DFT results

Q: What does HSE12s give for the point defect Ru_Fe in Y₂Fe₂CSn₂ in C2/m, no. 12 (1 out of 8)?
A: The density of states within about 0.4 eV of the Fermi energy is 0.393 states/eV per atom.

Task: estimate the r2SCAN meta-GGA result for the point defect Bi_Si in beta-ZrSi (1 out of 12).
Answer: energy of substitution 3.04 eV

Task: estimate the HISS result for BaYNO in Pca2₁, no. 29.
Answer: calculated E_gap 3.29 eV

Q: What does HSE06 hybrid DFT give for BaSrSnS₄ (barium strontium tin sulfide) in P2₁/m, no. 11?
A: The Sn–neighbour distance averaged over the 4 closest atoms is 2.373 Å.

Task: estimate the SCAN+rVV10 result for In₂Ga₂AsSb₃ in P3m1, no. 156.
Answer: calculated E_gap 0.00 eV

Q: What does HSE06 hybrid DFT give for BaYAgSSe₂ in Cmcm, no. 63?
A: The E_f is -1.81 eV per atom.

Q: What does r2SCAN meta-GGA give for Na₂TeF₆ in P312, no. 149?
A: The electron band mass is 1.65 m_e.

Q: What does PET-OMat-S (machine-learned potential) give for the point defect Sn_Ir in Ba₂IrO₄ (barium iridium oxide) in I4/mmm, no. 139 (1 out of 5)?
A: The energy of substitution is -3.27 eV.

Task: estimate the DFT-LDA result for the point defect Pb_Mg in Ca₂MgCu₂ intermetallic in P3̄m1, no. 164 (1 out of 6).
Answer: density of states within about 0.4 eV of the Fermi energy 0.657 states/eV per atom

Q: What does HSE06 hybrid DFT give for CsKMoOF₅ in Imm2, no. 44 (remark: doubtful: the cell and its end members may not have kept one structure)?
A: The energy of mixing ΔE_mix (reference states: Cs₂MoOF₅ and K₂MoOF₅, both in space group I4mm) is 8.117 meV per atom.

Task: estimate the r2SCAN meta-GGA result for LiMgPdSn in F-43m.
Answer: lattice constant a 6.457 Å
Measurements on it find a = 6.412 Å (powder X-ray diffraction).

Q: What does r2SCAN+rVV10 give for the point defect Ni_Ge in tetragonal MoGe₂ (1 out of 18)?
A: The density of states within about 0.4 eV of the Fermi energy is 0.388 states/eV per atom.

Task: estimate the HSE06 hybrid DFT result for SrZnIn3 in Fmm2.
Answer: cell volume per atom 26.3 Å3/atom

Q: What does DFT-LDA give for CdZn5O6 in Cm?
A: The electron band mass is 0.08 m_e.

Task: estimate the DFT (PBEsol) result for Ti₂VC₃ (titanium vanadium carbide) in I4/mmm, no. 139.
Answer: c33 612.2 GPa, c44 187.9 GPa and Poisson's ratio from the Hill-averaged bulk and shear moduli 0.211

Task: estimate the DFT-LDA result for Co substituting for Fe (site 1 of 2) in alpha-FeMoO4 in C2/m (1 in 4) (remark: doubtful: it includes the strain energy of another functional's geometry).
Answer: energy of substitution 0.74 eV

Q: What does HSE06 hybrid DFT give for the (11-20) surface of LaAuAsH in P3m1 (8.7 Å film)?
A: The ionization potential is 4.62 eV.

Q: What does DFT (PBEsol) give for a (110) film of ZrAuGa (about 13 Å thick)?
A: The E_vac − EF is 4.01 eV.

Q: What does HISS give for the (101̄0) surface of Ba₂SrAu₆ intermetallic in P6/mmm, no. 191 (thickness t = 14.3 Å) (remark: doubtful: it includes the strain energy of another functional's geometry)?
A: The surface energy is 0.68 J/m^2.

Q: What does PET-OMat-S (machine-learned potential) give for Y4SnTe4 in C2/m?
A: The incompressibility is 35 GPa.

Q: What does DFT (PBEsol) give for a (0001)-oriented CmCl₃ surface in P6₃/m, no. 176 (thickness t = 6.2 Å)?
A: The net magnetic moment μ is 1.75 μB per atom.

Task: estimate the HSE06 hybrid DFT result for the (100) surface of CaCoSi (calcium cobalt silicide) in P4/nmm, no. 129 (thickness t = 13.5 Å) (remark: doubtful: it includes the strain energy of another functional's geometry).
Answer: surface energy 1.45 J/m^2

Q: What does r2SCAN meta-GGA give for Mn₁₀FeCoNi₈ intermetallic in I4/m, no. 87?
A: The calculated E_gap is 0.00 eV.

Q: What does DFT (PBEsol) give for the neutral point defect Au_Ag (next to 7 Ag, 2 Au and 2 Sn) in Au₃Ag₇Sn intermetallic in P3m1, no. 156 (33-site supercell, all Δμ = 0 relative to the elemental phases)?
A: The formation energy is -0.14 eV.